In the lab, C4H12Cl2CoN20 (P4nc) at ambient pressure shows a = 9.739, c = 8.414 Å (153 K, diffraction).
Task: estimate the r2SCAN result for C$_{4}$H$_{12}$Cl$_{2}$CoN$_{20}$ [P4nc] (under 16 GPa).
Answer: lattice constant a 8.730 Å, lattice constant c 7.775 Å, density 2.635 g/cm³, mean distance to the nearest neighbour 1.210 Å, shortest distance from H to its first shell of neighbours 1.005 Å and longest distance from H to its first shell of neighbours 1.024 Å

Q: What does PBEsol give for GdYP$_{2}$ [R$\bar{3}$m] (under biaxial strain of -1.2% in the (0001) plane)?
A: The volume is 22.0 Å³ per atom.

Q: What does r2SCAN give for Ni$_{3}$Al$_{5}$ [C2/m] (under biaxial strain of +3% in the (001) plane, other dimensions fixed)?
A: The density of states within about 0.2 eV of the Fermi level is 0.308 states/eV per atom, the energy relative to the unstrained cell is 17.99 meV/atom and the mean in-plane stress, positive in tension is 6.920 GPa.

Task: estimate the vdW-DF2 result for Sr$_{4}$AuZn$_{3}$ [Pmm2].
Answer: density of states within about 0.2 eV of the Fermi level 0.743 states/eV per atom

Experiment gives PtS (P42/mmc) a formation enthalpy of -20.18 kcal/mol, or -0.4375 eV/atom (298 K).
Q: What does AM05 give for platinous sulfide (PtS) [P4$_{2}$/m] (remark: doubtful: it includes the strain energy of another functional's geometry)?
A: The formation energy is -0.37 eV per atom.

Task: estimate the PBEsol result for InAl$_{5}$As$_{3}$P$_{3}$ [P3m1] (-2.25% strain along the [11$\bar{2}$0] axis, no transverse cell relaxation) (remark: doubtful: the gap is so narrow that the bands may be inverted).
Answer: electron effective mass 0.32 electron masses

In the lab, MoTe2 (P63/mmc) shows a band gap of 1.04 eV (unstrained, layered flake in photodetector).
Task: estimate the SCAN+rVV10 result for molybdenum(IV) telluride (MoTe$_{2}$) [P6$_{3}$mc].
Answer: computed band gap 0.00 eV

Q: What does SG4 give for La8Sc2Sb2SeS3 [C2/m]?
A: The density of states within about 0.4 eV of the Fermi level is 1.163 states/eV per atom.

Task: estimate the SG4 result for Na$_{2}$SiS$_{3}$ [C2/m].
Answer: volume 22.3 Å³ per atom

Task: estimate the r2SCAN result for SrCaTiO4 [Cmcm] (on the lattice of SrCaGeO4).
Answer: computed smallest direct gap 2.502 eV

Q: What does r2SCAN give for CrV$_{2}$CN$_{2}$ [I4/mmm] (constrained to the CrNb$_{2}$CN$_{2}$ lattice)?
A: The computed band gap is 0.00 eV.

Q: What does r2SCAN give for Pb$_{5}$Sn$_{2}$Se$_{7}$ [Immm] (ordering with Immm symmetry, 48% of pairs unlike)?
A: The energy relative to the Immm order with 43% unlike pairs is 0.145 meV/atom.